DFT results

compound	space group	case	theory	result	expt.
fcc Cu	-	-	EAM (force field)	longitudinal sound speed in the polycrystalline material 4.753 km s⁻¹; v_t (polycrystal) 2.317 km s⁻¹; θ_D from the mean sound velocity 340.4 K	longitudinal speed of sound = 4600 m/s (293 K), transverse speed of sound = 2325 m/s, or 2.325 km/s (298 K, annealed), Debye temperature = 347 K (compiled low-temperature limit)
SnGe6SeTe6	Cm, #8	-	PBEsol	reciprocal of the direction-averaged inverse hole effective mass 0.260 m_0	-
InVS2Se2	Cm, #8	under uniaxial strain of +2.25% in the [001] direction, other dimensions fixed	PBE+D3(BJ)	average DOS within approximately ±0.2 eV of the Fermi level 0.269 states/eV per atom; spin polarisation near the Fermi level 79.85 %; maximum site-projected spin moment 1.730 μB; E(ε) − E(0) 2.529 meV per atom; uniaxial tensile stress (negative in compression) 1.740 GPa	-
2H-ZnS	-	-	r2SCAN	atomic volume 19.6 A^3/atom	volume = 19.81 Å³/atom (diffraction)